Calculated properties

evGW0@r2SCAN gives ordered CsCdBr0.5Cl2.5 (space group #8) a calculated band gap of 5.6 eV.

DFT-LDA gives In3GaBNP4 (space group #8) (remark: doubtful: it includes the strain energy of another functional's geometry) an energy of formation of -0.1 eV/atom.

hybrid DFT (HSE06) gives ordered Ga0.8Al0.2P0.8As0.2 (space group #119) a calculated smallest direct gap of 2.110 eV.

When Cd0.5Zn0.5S0.5Se0.5 (wurtzite, P63mc) is measured, the band gap is 2.45 eV (film, 300 K, optical transmission). hybrid DFT (HSE06) predicts that ordered Cd0.5Zn0.5S0.5Se0.5 (space group #25) ((001) in-plane biaxial strain of +2.4%) has a calculated smallest direct gap of 2.035 eV.

PET-OMat-S+D3(BJ) (machine-learned potential) gives Be2Cd2HgSe5 (space group #160) a shear modulus (Hill average) of 18.43 GPa, a Young's modulus (Hill average) of 49.76 GPa, an elastic constant C11 of 74.68 GPa, an elastic constant C12 of 37.07 GPa, an elastic constant C13 of 40.53 GPa and an elastic constant C33 of 125.8 GPa.

DFT (PBEsol) predicts that TiCo2Al (space group #225) (using the TiAg2Al cell parameters) has a density of states within about 0.2 eV of the Fermi level of 0.572 states/eV per atom, a mean Fermi velocity of 3.039 10⁵ m/s, a spin polarisation near the Fermi level of 42.02 % and a largest spin moment on one atom of 0.856 μB.

DFT (PBEsol) gives Cd5NiO6 (space group #12) a volume of 12 Å³/atom.

HSEsol predicts that YPd2Al3 (space group #191) (using the YCu2Al3 cell parameters) has a calculated band gap of 0.0 eV.